How well do first-principles methods describe Dy2AuAl6Si4 (R-3m)?

Volume: calculated: r2SCAN 19.47 Å³/atom; PBE 19.76 Å³/atom | measured: 19.61 Å³/atom (293 K, diffraction)